DFT results

Formula, Symmetry, System, Functional, Remark, Result, measured
WMoSe3Te, P3m1, "-2.4% uniaxial strain along [0001], other dimensions held", PBE+D3(BJ), -, mean electron effective mass 0.47 m_e, -
TlAsGe₂N₄, I-4, at 2 GPa, PBEsol, -, volume 13.6 Å³/atom, -
GeSi3, Pmn21, +1.5% biaxial strain in the (001) plane, PBEsol, -, volume 21.0 Å³/atom, -
Al₂Ta₃Ti₃C₄, P-3m1, +4.5% shear strain between [1-100] and [0001], PW91, -, density of states within about 0.4 eV of the Fermi level 0.316 states/eV per atom, -
CuNaI₂O₆, Pc, -, PBEsol, -, formation energy -0.67 eV/atom, -
SnTiZr₂S₈, C2/m, +0.8% biaxial strain in the (100) plane, PBE, -, "energy relative to the unstrained cell 0.588 meV/atom; mean in-plane stress, positive in tension 0.488 GPa", -
In₄SbAs₂P, P-42m, -3% biaxial strain in the (110) plane, PBEsol, -, "energy relative to the unstrained cell 16.64 meV/atom; mean in-plane stress, positive in tension -3.038 GPa", -
AlNbTiC, P-3m1, +1.2% uniaxial strain along [1-100], LDA, -, "energy relative to the unstrained cell 1.749 meV/atom; uniaxial stress, positive in tension 3.532 GPa", -
InSc₄YN₆, Cm, -, PET-OMAD-S (machine-learned potential), without LO-TO splitting, highest zone-center phonon frequency 637 cm-1, -
InBN₂, Pmmn, -, PBE, -, volume 12.0 Å³/atom, -
CuZnMg, Imma, +2.4% uniaxial strain along [100], LDA, -, lattice constant a 5.028 Å; lattice constant b 4.950 Å; lattice constant c 6.853 Å; density 5.967 g/cm³; mean distance to the nearest neighbour 2.580 Å; shortest distance from Mg to its first shell of neighbours 2.823 Å, -
wurtzite cadmium telluride, -, -, PBE0@PBE, -, calculated band gap 1.99 eV, "CdTe (P63mc): band gap 1.47 eV (film, UV-Vis absorption)"
TiRuCN, P6₃mc, -, MACE-MPA-0 (machine-learned potential), -, lowest optical phonon at the zone centre (negative if imaginary) 51.72 cm⁻¹, -
KLaNiO3, C2/m, -, PBE+U, -, volume 15.9 Å³/atom, -
PbBrI, -, nanosheet, PBE+D3(BJ), doubtful, ionization energy 6.54 eV, -
β-pyrochlore Os₂CsO₆, -, at 12 GPa, r2SCAN, -, calculated band gap 0.00 eV, "Os2CsO6 (β-pyrochlore, Fd-3m) at ambient pressure: band gap 0 eV (a metal, no gap)"